- TaNiAl2 [#119], (1 0 0) surface plane, 3.8 Å film: PBE mean distance to the nearest neighbour 2.538 Å, distance between the film's outermost nuclei 2.821 Å, shortest distance between two atoms 2.503 Å
- ZnIn2 [#140], Cd atom occupying a Zn lattice site, 25% Cd: PBEsol density of states within about 0.4 eV of the Fermi level 0.395 states/eV per atom
- rhombohedral perovskite lanthanum aluminum oxide: rVV10 calculated widest gap near the Fermi level 4.055 eV, calculated gap between filled and empty levels 4.055 eV; vs experiment: band gap 5.6 eV (single crystal, optical measurement)
- beta-zirconium chloronitride: LDA calculated band gap 1.66 eV; vs experiment: band gap 3.0 eV
- TiMoCoAu [#99], (1 1 0) surface plane, 9.0 Å film: PBEsol work function 4.68 eV
- rhodium monogermanide (RhGe), (001) surface slab, about 10 Å thick: PBE density of states within about 0.2 eV of the Fermi level 0.558 states/eV per atom
- Al2AsSb [P3m1], Sn substituting for Sb, 1 in 9: PBE lattice constant a 4.204 Å, lattice constant c 6.997 Å, mean distance from the doped site to its 4 nearest neighbours 2.635 Å, change in volume per atom -0.108 %
- calcium magnesium silicide (CaMgSi) [#62], (0 1 0) surface plane, 4.4 Å film: PBEsol work function 2.79 eV
- InAlAsSb [#156], (11-20) surface plane, 8.6 Å film: PBEsol electron affinity 3.92 eV
- KC [#71], (1 0 0) surface plane, 11.7 Å film: HSE03 calculated smallest direct gap 3.758 eV
- InBP2 [#156]: PBE+D3(BJ) (remark: doubtful: it includes the strain energy of another functional's geometry) formation energy 0.17 eV per atom
- ordered Ge0.5Sn0.5I2, atomically thin sheet: PBE electron affinity 3.96 eV
- Y2O3 [Pbcn], (010) surface, 5.8 Å film: rSCAN ionization energy 5.68 eV
- HfCoNiSi2 [C2/m], (010) surface, 5.5 Å film: PBEsol surface energy 2.65 J/m²
- 2H-aluminium nitride, Mg atom occupying an Al lattice site, 1 in 18: r²SCAN net spin moment of the cell 0.969 μB, largest spin moment on one atom 0.171 μB
- ordered Hf0.5Ti0.5Si [#31]: optB88-vdW density of states within about 0.2 eV of the Fermi level 0.272 states/eV per atom
- VCoNiSi3 [#160]: PBEsol lattice constant a 3.779 Å, lattice constant c 18.76 Å, density 5.429 g/cm³, mean distance to the nearest neighbour 2.311 Å, shortest distance between two atoms 2.296 Å
- ZrTaIr2Si2 [#31], neutral Zr antisite on the Si site (next to 4 Ir, 2 Ta and 3 Zr), 24-atom cell: PBE density of states within about 0.4 eV of the Fermi level 0.522 states/eV per atom
- thortveitite-type Mg2As2O7 [C2/m], (110) surface, 15.3 Å film: PBEsol (remark: doubtful: the cells may differ in a second way, such as a distortion that only some of them made, so their differences needn't come from the stated change) calculated smallest direct gap 3.254 eV
- dimagnesium silicide (Mg2Si) [#225], (1 1 0) surface plane, 6.7 Å film: r²SCAN ionization energy 4.13 eV
- In3PAsSb [Cm], (010) surface, 4.4 Å film: WC electron affinity 3.43 eV
- In2GaAl2P5 [#160]: r2SCAN0 calculated band gap 2.77 eV
- Bi2Sb4Se3Te6 [#12], atomically thin sheet, 1 layer: PBE+D3(BJ) formation energy -0.15 eV per atom
- Sb2MnFeO6 [#146]: PBEsol (remark: not the ground state) largest spin moment on one atom 3.474 μB